Ti4N3 (R-3m) by PBEsol -> cell volume per atom 10.5 Å³ per atom
Ruddlesden–Popper Sr3Ti2O7 by MACE-MPA-0 (machine-learned potential) -> cell volume per atom 13.3 Å³ per atom [observed: volume 12.92 Å³/atom (diffraction)]
CuAl3 (Pm-3n) by LDA -> cell volume per atom 14.6 Å³ per atom
TiPtSSe3 (Pm) by rVV10 -> cell volume per atom 21.6 Å³ per atom
In3AlP3As (Cm) by r²SCAN+D3(BJ) -> cell volume per atom 24.6 Å³ per atom
In2Al2P3As (R3m), (0001) plane strained biaxially by +3% by LDA -> cell volume per atom 24.0 Å³ per atom
Cs2La2ZnCdS6 (Amm2) by r2SCAN -> cell volume per atom 30.8 Å³ per atom
GaB3N3As (P3m1) by SCAN (remark: doubtful: the cell isn't fully relaxed) -> cell volume per atom 9.2 Å³ per atom
Ga4AlN5 (R3m) by PET-MAD-S 1.6+D3(BJ) (machine-learned potential) -> cell volume per atom 11.1 Å³ per atom
LaY3Ag4Te8 (P1) by HISS -> cell volume per atom 30.9 Å³ per atom
HfZrBi2S2 (Imm2) by HSE06 -> cell volume per atom 23.3 Å³ per atom
9R-barium ruthenate by r²SCAN+SOC -> cell volume per atom 13.7 Å³ per atom [observed: volume 13.78 Å³/atom (diffraction)]